{"compound": "hexagonal TaGe2", "space_group": "#180", "method": "PBE", "a-axis lattice constant [Å]": 5.003, "c-axis lattice parameter [Å]": 6.808, "ρ [g/cc]": 11.01, "average distance from each atom to its closest neighbor [Å]": 2.685, "mean separation ⟨d⟩ between tantalum and its 10 closest neighbors [Å]": 2.811, "experiment": "a = 4.95, c = 6.74 Å (hexagonal), density = 11.28 g/cm³ (CrSi2 type, pycnometric)"}
{"compound": "monoclinic YCI", "space_group": "#12", "system": "free-standing 2D crystal, 1 layer", "method": "PBEsol", "WF [eV]": 4.5}
{"compound": "trigonal MgZnSSe", "space_group": "#156", "system": "(11-20) facet, 4.1 Å film", "method": "HSE06@PBE", "theoretical energy band gap [eV]": 4.0}
{"compound": "wurtzite AlAs", "space_group": "P63mc", "method": "PBEsol", "a-axis lattice constant [Å]": 4.008, "c-axis lattice parameter [Å]": 6.587, "ρ [g/cc]": 3.692, "average distance from each atom to its closest neighbor [Å]": 2.457, "min. internuclear distance [Å]": 2.457, "experiment": "AlAs (phase not stated): density = 3760 kg/m³ (4 K)"}
{"compound": "HfTiSi4", "space_group": "Amm2", "system": "Ga substituting for Si (site 3 of 4), 12.5% Ga", "method": "PBEsol", "a-axis lattice constant [Å]": 3.606, "unit-cell parameter b [Å]": 3.612, "c-axis lattice parameter [Å]": 13.88, "doped-site bond distance d_avg, averaged over the 8 nearest neighbours [Å]": 2.658, "atomic volume change ΔΩ/Ω0 [%]": 0.999}
{"compound": "tetragonal Bi2OS2", "space_group": "#129", "method": "HSEsol", "theoretical minimum direct band gap [eV]": 1.175, "experiment": "optical gap = 0.99 eV (from a Tauc plot that assumes a direct transition, at an unstated temperature, by diffuse reflectance, on a powder)"}
{"compound": "tetragonal MnFePtCo", "space_group": "#99", "system": "(110) facet, 4.1 Å film", "method": "r²SCAN", "net magnetic moment μ [μ_B/atom]": 2.4}
{"compound": "trigonal Ga4PAs3", "space_group": "#156", "system": "substitutional tin impurity at the gallium site (site 3 of 4), 1 in 16", "method": "PBE", "remark": "doubtful", "ΔE_sub [eV]": 1.3}
{"compound": "InAlO3", "space_group": "C2/m", "method": "SevenNet-l3i5 (machine-learned potential)", "modulus of rigidity (Hill average) [GPa]": 61.32, "VRH Young's modulus [GPa]": 160.4}
{"compound": "Y4AsPS3", "space_group": "P-6m2", "method": "LDA", "cell volume per atom [Å³/atom]": 24}
{"compound": "trigonal In2GaTe2Se", "space_group": "#156", "system": "neutral missing selenium atom, 24-atom cell, from the pure elements", "method": "PBEsol", "energy of formation [eV]": 1.4}
{"compound": "tetragonal Hf5C2N3", "space_group": "#139", "system": "(110) facet, 6.8 Å film", "method": "PBEsol", "density of states within about 0.2 eV of the Fermi energy [states/eV per atom]": 0.231}
{"compound": "cubic ZnSb2", "space_group": "#205", "system": "(001) facet, 16.4 Å film", "method": "optB88-vdW", "density of states within about 0.2 eV of the Fermi energy [states/eV per atom]": 0.409}
{"compound": "Ti3Pt3Ge2Si", "space_group": "I-4m2", "method": "PBE", "a-axis lattice constant [Å]": 4.212, "c-axis lattice parameter [Å]": 17.89, "ρ [g/cc]": 9.442, "average distance from each atom to its closest neighbor [Å]": 2.572, "min. internuclear distance [Å]": 2.551}
{"compound": "trigonal Ni2In3", "space_group": "#164", "system": "substitutional cadmium impurity at the indium site (6-fold site), 1 in 18", "method": "PBE", "a-axis lattice constant [Å]": 4.444, "c-axis lattice parameter [Å]": 5.338, "doped-site bond distance d_avg, averaged over the 6 nearest neighbours [Å]": 2.709, "atomic volume change ΔΩ/Ω0 [%]": -0.050}
{"compound": "orthorhombic CoPtGeSi", "space_group": "#31", "system": "(100) facet, 8.7 Å film", "method": "r2SCAN+rVV10", "remark": "doubtful: it includes the strain energy of another functional's geometry", "surface energy σ [J/m2]": 2.2}
{"compound": "orthorhombic NbW", "space_group": "#65", "system": "(100) facet, 9.7 Å film", "method": "PBE", "WF [eV]": 3.9}
{"compound": "monoclinic Ni3In2Sb2", "space_group": "#8", "method": "LDA", "remark": "doubtful: it includes the strain energy of another functional's geometry", "formation enthalpy [eV per atom]": -0.1}
{"compound": "cubic PbCl2", "space_group": "#225", "system": "(110) facet, 4.9 Å film", "method": "MACE-MPA-0 (machine-learned potential)", "surface energy σ [J/m2]": 0.1}
{"compound": "PbLi2Sn", "space_group": "Fm-3m", "system": "(110) surface, 9.9 Å film", "method": "PBE", "surface energy σ [J/m2]": 0.5}
{"compound": "PtNiGeSi", "system": "(110)-oriented film, about 7 Å thick ({110} on the underlying tetragonal axes), with Hf for the outermost Ge", "method": "PBE", "remark": "doubtful", "density of states within about 0.2 eV of the Fermi energy [states/eV per atom]": 0.325}
{"compound": "B1 YSb", "method": "MACE-MPA-0 (machine-learned potential)", "longitudinal sound speed in the polycrystalline material [km/s]": 4.253, "speed of sound (shear waves, polycrystal) [km/s]": 2.464, "elastic Debye temperature θD [K]": 261.8}
{"compound": "Mg2Zn3S5", "space_group": "Cm", "system": "neutral Zn interstitial, 30-atom cell", "method": "PBE", "theoretical largest eigenvalue gap in the neighborhood of the Fermi level [eV]": 1.212, "theoretical gap between the highest occupied and lowest unoccupied levels [eV]": 1.212}
{"compound": "trigonal Ga4Al2N3P3", "space_group": "#156", "method": "PET-OMat-S (machine-learned potential)", "modulus of rigidity (Hill average) [GPa]": 59.41, "VRH Young's modulus [GPa]": 150.2, "elastic stiffness constant C11 [GPa]": 184.1, "elastic stiffness constant C12 [GPa]": 59.78, "elastic stiffness constant C13 [GPa]": 60.93, "elastic stiffness constant C33 [GPa]": 229.0}